Ba₃Sc₂O₆ [I4/mmm, #139] was studied in hybrid DFT (HSE06), where its volume equals 16.7 Å³ per atom. B2 CoGa [Pm-3m] was studied in OFR2, where its volume equals 11.5 Å³ per atom. Experimentally, it has a volume of 11.98 Å³/atom (diffraction). YPt₇Si₂ [I4/mmm, #139] was studied in r2SCAN+rVV10, where its volume equals 16.0 Å³ per atom. Nb₂ReB₂ [P4/mbm, #127] was studied in DFT (r2SCAN), where its volume equals 12.0 Å³ per atom. MgVB₄ [P6/mmm, #191] was studied in DFT-PBEsol, where its volume equals 8.6 Å³ per atom. Sc2MoO6 [P42/mnm] was studied in PBE0, where its volume equals 11.6 Å³ per atom. Ga₄Te [I4/m, #87] was studied in r2SCAN+rVV10, where its volume equals 21.0 Å³ per atom. Within r2SCAN+rVV10, Sc2NiAs [P21/m] is found to have a volume of 17.6 Å³ per atom. VMnCoGa [F-43m, #216] (nonmagnetic calculation) was studied in DFT (r2SCAN), where its volume equals 11.5 Å³ per atom. Within DFT (r2SCAN), GaOF [Pmn2₁, #31] is found to have a volume of 10.5 Å³ per atom. MgB₂O₄ [Pbcn, #60] was studied in r2SCAN+rVV10, where its volume equals 9.6 Å³ per atom. Within DFT (r2SCAN), Re₂AlSi₃ [P4mm, #99] is found to have a volume of 13.2 Å³ per atom. Within DFT (r2SCAN), Sc₂Mg₂Hf [I4/mmm, #139] is found to have a volume of 23.2 Å³ per atom. Au₃Al [Pmmn, #59] was studied in DFT (r2SCAN), where its volume equals 16.8 Å³ per atom. wurtzite ZnO was studied in DFT-PBEsol, where its volume equals 11.8 Å³ per atom. In the lab, it shows a volume of 11.90 Å³/atom (293 K, diffraction). Within hybrid DFT (HSE06), MgSc₂O₄ [Cmce, #64] is found to have a volume of 11.5 Å³ per atom. Within DFT (r2SCAN), TaMo [Cmmm, #65] is found to have a volume of 16.7 Å³ per atom. Th₄Ge₃S [I4/mmm, #139] was studied in r2SCAN+rVV10, where its volume equals 27.0 Å³ per atom. W₂B [I4/mcm, #140] was studied in DFT (r2SCAN), where its volume equals 12.3 Å³ per atom. Measurements on W2B (I4/mcm) find a volume of 12.26 Å³/atom (diffraction). Mg2NbN3 [Cmc21] was studied in DFT (r2SCAN), where its volume equals 13.2 Å³ per atom. Within DFT (r2SCAN), VMn₂B₄ [Immm, #71] is found to have a volume of 8.2 Å³ per atom. Within DFT (r2SCAN), Y₈P₃S₄ [C2/m, #12] is found to have a volume of 23.0 Å³ per atom. Cs₄Tl₂O [R-3m, #166] was studied in DFT (r2SCAN), where its volume equals 41.5 Å³ per atom. Within r2SCAN+rVV10, InSb2Se4 [R-3m] is found to have a volume of 26.3 Å³ per atom. ScAsTe [P4/nmm, #129] was studied in DFT (r2SCAN), where its volume equals 22.4 Å³ per atom. TiOSe [P2₁3, #198] was studied in DFT (r2SCAN), where its volume equals 14.3 Å³ per atom. Li₂TiV₂O₆ [C2/m, #12] was studied in r2SCAN+U, where its volume equals 9.9 Å³ per atom. Cs₆Hg₄Cd [P6₃mc, #186] was studied in r2SCAN+rVV10, where its volume equals 50.9 Å³ per atom. Within DFT (r2SCAN), ErFe6Al6 [Immm] is found to have a volume of 14.1 Å³ per atom. Within r2SCAN+rVV10, KInSe₂ [Fdd2, #43] is found to have a volume of 31.4 Å³ per atom. As measured, KInSe2 (C2/c) has a volume of 31.17 Å³/atom (diffraction). ordered WSe₀.₅S₁.₅ [P3m1, #156] was studied in vdW-DF-cx, where its volume equals 18.3 Å³ per atom. Within DFT (r2SCAN), LaYCu10 [Pmmm] is found to have a volume of 15.0 Å³ per atom.